Simulation summary

| crystal | symmetry | observed | method | remark | heat of formation [eV per atom] |
|---|---|---|---|---|---|
| Li-Mg compound LiMg5 | P-62m | - | DFT-PBE | - | -0.03 |
| Li-In compound Li3In2 | R-3m | formation enthalpy -130.5 kJ/mol (298 K, solution calorimetry in liquid tin) | DFT-PBE | - | -0.31 |
| VW2Ge6 | C2/m | - | DFT-PBEsol | - | -0.11 |
| Ti2CoNiSi2 | Pmn21 | - | DFT-PBEsol | doubtful: it includes the strain energy of another functional's geometry | -0.89 |
| Be-Al-Ni compound BeAl2Ni3 | P-3m1 | - | SevenNet-0 (machine-learned potential) | - | -0.59 |
| B2 YRh | - | formation enthalpy -0.7887 eV/atom (powder, direct synthesis calorimetry at 1473 K) | DFT-PBEsol | - | -0.80 |
| Al3Sn | I4/mmm | - | DFT-r2SCAN | doubtful: it includes the strain energy of another functional's geometry | 0.23 |
| Au-Ag compound AuAg | R-3m | Ag0.5Au0.5 (alloy, Fm-3m): formation enthalpy -0.95 kcal/mol (solid solution) | DFT-PBEsol | doubtful: it includes the strain energy of another functional's geometry | -0.02 |